[HSE06 hybrid DFT] kesterite-type CZTS, Mn at the Zn position (Mn_Zn), 1 in 4: computed largest eigenvalue gap in the neighborhood of the Fermi level = 1.389 eV, computed energy separation between the highest filled and lowest empty states = 1.389 eV, total magnetic moment per cell = 5 μ_B, maximum local spin moment = 4.433 μ_B
[GW (G₀W₀@r2SCAN)] stannite copper cobalt germanium sulfide, Ag at the Cu position (Ag_Cu), 1 in 8 (remark: not the ground state): computed largest eigenvalue gap in the neighborhood of the Fermi level = 1.022 eV, computed energy separation between the highest filled and lowest empty states = 1.022 eV
[HSE06@PBE] In2GaAlO6 in P1, neutral O vacancy (next to 1 Al and 2 Ga), 30-atom cell: computed largest eigenvalue gap in the neighborhood of the Fermi level = 2.900 eV, computed energy separation between the highest filled and lowest empty states = 2.900 eV
[MN15-L] magnesium tetraboride in Pnma: computed largest eigenvalue gap in the neighborhood of the Fermi level = 0.400 eV, computed energy separation between the highest filled and lowest empty states = 0.400 eV
[r2SCAN meta-GGA] Ruddlesden–Popper Sr3Ti2O7, Ag at the Ti position (Ag_Ti), 10% Ag: computed largest eigenvalue gap in the neighborhood of the Fermi level = 1.024 eV, computed energy separation between the highest filled and lowest empty states = 0.614 eV; vs expt.: undoped Sr3Ti2O7 (layered perovskite, I4/mmm): band gap 3.2 eV
[HSE06 hybrid DFT] Bi1 Cu2 In1 Se4 in I-42m, neutral Cu on the In site (Cu_In), 32-atom cell (remark: doubtful: the run may have ended in a false, metastable or unconverged electronic or spin state): computed largest eigenvalue gap in the neighborhood of the Fermi level = 1.006 eV, computed energy separation between the highest filled and lowest empty states = 0.000 eV
[GW (G₀W₀@r2SCAN)] Be2SnSiAs4 in I-4, Bi substituting for As, 25% Bi: computed largest eigenvalue gap in the neighborhood of the Fermi level = 0.708 eV, computed energy separation between the highest filled and lowest empty states = 0.708 eV
[HSE06+D3(BJ)] S1 Se1 Zr1 in P2/m: computed largest eigenvalue gap in the neighborhood of the Fermi level = 1.138 eV, computed energy separation between the highest filled and lowest empty states = 1.138 eV; vs expt.: S1 Se1 Zr1 (alloy, P-3m1): band gap 1.32 eV (optical absorption)
[HSE06 hybrid DFT] Hf1 Mo1 O4 in I41/amd, Sb at the Mo position (Sb_Mo), 1 in 4 (remark: doubtful): computed largest eigenvalue gap in the neighborhood of the Fermi level = 0.822 eV
[revPBE0] Al2 O5 Si1 in Pnnm, Bi at the Si position (Bi_Si), 1 in 4 (remark: doubtful: a hybrid seldom loses a moment, so this one has probably kept a false state from its start): computed largest eigenvalue gap in the neighborhood of the Fermi level = 3.891 eV, computed energy separation between the highest filled and lowest empty states = 0.000 eV, total magnetic moment per cell = 0.000 μ_B, maximum local spin moment = 0.000 μ_B; vs expt.: undoped Al2 O5 Si1 (andalusite, Pnnm): band gap 9.2 eV (300 K, normal-incidence specular reflectance)
[HSE06 hybrid DFT] Bi1 O6 V1 Zn2 in P-1, P at the O position (P_O) (site 1 of 6), 1 in 24: computed largest eigenvalue gap in the neighborhood of the Fermi level = 1.403 eV, computed energy separation between the highest filled and lowest empty states = 1.403 eV, total magnetic moment per cell = 1 μ_B, maximum local spin moment = 0.408 μ_B; vs expt.: undoped Bi1 O6 V1 Zn2 (P-1): band gap 2.4 eV (powder, diffuse reflectance)
[r2SCAN+rVV10] wurtz-stannite copper zinc silicon sulfide, Ta at the Zn position (Ta_Zn), 1 in 4: computed largest eigenvalue gap in the neighborhood of the Fermi level = 0.896 eV, computed energy separation between the highest filled and lowest empty states = 0.477 eV; vs expt.: undoped Cu2ZnSiS4 (orthorhombic, wurtzite-derived, Pmn21): band gap 3.04 eV